Simulation summary

Crystal	Symmetry	Case	observed	Functional	Result
distorted perovskite SrHfS3	-	gap: HSE06, wavelength: 450, thickness: 500	-	r2SCAN meta-GGA	calculated Kane energy EP of the lowest direct interband transition 1.47 eV
K2SrMgBi2	Pmc21	-	-	r2SCAN+rVV10	net magnetic moment μ 0.00 μ_B/atom
ThNCl	P4/nmm	-	-	r2SCAN+rVV10	enthalpy of formation -2.51 eV atom⁻¹
Li6LuSb3	R-3m, rhombohedral	-	-	HSE06 hybrid DFT	calculated energy band gap 0.50 eV
LuBiSe3	C2/m, monoclinic	-	-	r2SCAN+rVV10	volume 28.8 Å³ per atom
Tl2Ag2SnTe4	P2/c, monoclinic	-	-	HSE06 hybrid DFT	calculated energy band gap 0.36 eV
ZnBe2N2	Imm2, orthorhombic	-	-	r2SCAN meta-GGA	bulk modulus B 75 GPa; rigidity modulus 26 GPa; modulus of elasticity in tension 70 GPa
FeAsO4	Cc, monoclinic	-	FeAsO4 (P21/c): formation enthalpy = -899 kJ/mol (298.15 K, calorimetry)	r2SCAN+U	enthalpy of formation -1.49 eV atom⁻¹
NiMn2F6	C2/c, monoclinic	-	-	r2SCAN+U	D_calc 4.26 g cm⁻³; formation energy ΔEcp relative to the most competing phases 61 meV per atom
Ti3Cr3SbAs2	P-62m, hexagonal	-	-	r2SCAN meta-GGA	volume 16.3 Å³ per atom
NaGaBr2Cl2	Cmcm, orthorhombic	-	-	HSE06 hybrid DFT	calculated energy band gap 4.38 eV
Na2Mn3I8	R-3m, rhombohedral	-	-	r2SCAN+U	volume 36.6 Å³ per atom